formula & symmetry & system & functional & remark & highest zone-center phonon [cm⁻¹] & experiment \\
\hline
Mg$_3$Hf$_3$NiPd$_5$ & Cmm2, No. 35 & at a pressure of 4 GPa & PBEsol & without LO-TO splitting & 290 & - \\
Sr3InO & Pm-3m & - & r²SCAN & without LO-TO splitting & 228 & - \\
alpha-Bi$_2$SeO$_5$ & - & -0.8% [001] uniaxial strain & MACE-MPA-0+D3(BJ) (machine-learned potential) & without LO-TO splitting & 777 & - \\
ordered MgAl$_{1.5}$In$_{0.5}$O$_4$ & Cm, No. 8 & - & HSE06 & without LO-TO splitting & 792 & - \\
CClN & Pmmn, No. 59 & - & LDA & without LO-TO splitting & 2238 & highest zone-centre phonon 2210 cm⁻¹ (polycrystal, 78 K, Raman) \\
Zn$_2$Ga$_3$ScO$_8$ & R$\bar{3}$m, No. 166 & - & SevenNet-0 (machine-learned potential) & without LO-TO splitting & 640 & - \\
YAlO3 & Pnma & -1.2% uniaxial strain along [100] & r²SCAN+D3(BJ) & without LO-TO splitting & 758 & - \\
Ta$_2$InC & R3m, No. 160 & - & PET-OMAD-S (machine-learned potential) & without LO-TO splitting & 670 & - \\
Tl$_2$ZrF$_6$ & P$\bar{3}$m1, No. 164 & at a pressure of 5 GPa & r²SCAN & without LO-TO splitting & 589 & - \\
Ti$_3$Ag & Pm$\bar{3}$n, No. 223 & -1% equibiaxial strain in (001) & HSE06 & without LO-TO splitting & 314 & - \\
TiPd$_2$Cu & I4/mmm, No. 139 & - & PBEsol & without LO-TO splitting & 227 & - \\
Rb$_2$SeCl$_4$IBr & I4mm, No. 107 & shear strain of +1.5% between the [100] and [001] directions & r²SCAN & without LO-TO splitting & 265 & - \\
CdSnSiO$_5$ & C2/c, No. 15 & at a pressure of 16 GPa & HSE06 & without LO-TO splitting & 1037 & - \\
NiSn & Cmcm & - & SevenNet-l3i5 (machine-learned potential) & without LO-TO splitting & 193 & - \\
anti-CdI2-type dititanium oxide & P$\bar{3}$m1, No. 164 & +2% [1$\bar{1}$00] uniaxial strain & SevenNet-l3i5 (machine-learned potential) & without LO-TO splitting & 378 & - \\
orthorhombic yttrium indium oxide & - & -0.8% equibiaxial strain in (010) & r²SCAN & without LO-TO splitting & 645 & unstrained YInO3 (P63cm): highest zone-centre phonon 611 cm⁻¹ (powder, 295 K, Raman) \\
ordered In$_{0.4}$Ga$_{0.2}$Al$_{0.4}$P & I$\bar{4}$m2, No. 119 & - & MACE-MPA-0 (machine-learned potential) & without LO-TO splitting & 415 & - \\
Pt$_2$Cu$_5$Ni & I4/mmm, No. 139 & +2% equibiaxial strain in (100) & PBEsol & without LO-TO splitting & 259 & - \\
HfSiC$_2$ & Pmc2$_1$, No. 26 & - & PBEsol & without LO-TO splitting & 850 & - \\
Ag$_3$AuSe$_2$ & R$\bar{3}$m, No. 166 & - & PBEsol & without LO-TO splitting & 276 & - \\
A15 V$_3$As & Pm$\bar{3}$n, No. 223 & - & PBEsol & without LO-TO splitting & 303 & - \\
WGaAl$_2$ & I4/mmm, No. 139 & - & PBEsol & without LO-TO splitting & 378 & - \\
InGa2AlSb4 & Amm2 & -2% biaxial strain in the (100) plane & r²SCAN & without LO-TO splitting & 323 & - \\
SrIrFeB2 & I-4m2 & - & SevenNet-l3i5 (machine-learned potential) & without LO-TO splitting & 587 & - \\
TiSnPtS$_6$ & R3, No. 146 & -2.4% equibiaxial strain in (0001) & SevenNet-0+D3(BJ) (machine-learned potential) & doubtful: it relaxed to a cell whose proportions differ from the given one's by over 8%; without LO-TO splitting & 340 & - \\
KI$_2$ & C2/m, No. 12 & - & r²SCAN & without LO-TO splitting & 168 & - \\
CoCu & Pm$\bar{3}$m, No. 221 & - & PET-OMat-S (machine-learned potential) & without LO-TO splitting & 266 & - \\
Co2LiSn & Fm-3m & on the lattice of Co2FeSn & PBEsol & without LO-TO splitting & 423 & - \\
ZrIrNiSi2 & I-4m2 & on the lattice of ZrCoNiSi2 & r²SCAN & without LO-TO splitting & 626 & - \\
beta-cristobalite silica & I$\bar{4}$2d, No. 122 & +4.5% biaxial strain in (110), no Poisson relaxation & PBEsol & without LO-TO splitting & 1126 & unstrained SiO2 (P42/mnm): highest zone-centre phonon 966.2 cm⁻¹ (Raman) \\
Hf$_2$C & P$\bar{3}$m1, No. 164 & - & PBEsol & without LO-TO splitting & 579 & - \\
InGa$_5$ScSb$_7$ & R3m, No. 160 & - & PBEsol & without LO-TO splitting & 247 & - \\